Benchmark for Ce3TaO6Cl3 (P63/m)

Lattice constant c. Experiment gives 5.356 Å (diffraction). Calculations give 5.337 Å with DFT-PBEsol.

Volume. Experiment gives 15.49 Å³/atom (diffraction). Calculations give 15.81 Å³/atom with PET-OMat-S (machine-learned potential) and 14.92 Å³/atom with DFT-PBEsol.

Lattice constant a. Measurements give 9.317 Å (diffraction). Calculations give 9.162 Å with DFT-PBEsol.